Simulation summary

Ba₄SbTe₂I (No. 139) | evGW@r2SCAN | calculated E_g (direct) 1.849 eV
SrLa₂SnO₆ (No. 148), in the unit cell of CaLa₂SnO₆ | GW (G0W0 from HSE06) | calculated E_g (direct) 6.959 eV
moganite (SiO₂) | HSE06 | calculated E_g (direct) 7.974 eV [experimental value: SiO2 (P42/mnm): optical gap = 8.75 eV (single crystal, 290 K, optical absorption threshold)]
chalcopyrite AgGaS₂ (No. 122), (100) in-plane biaxial strain of -1.6% | evGW0@r2SCAN | calculated E_g (direct) 2.449 eV [experimental value: unstrained AgGaS2 (chalcopyrite, I-42d): band gap = 2.6 eV (direct, approximate)]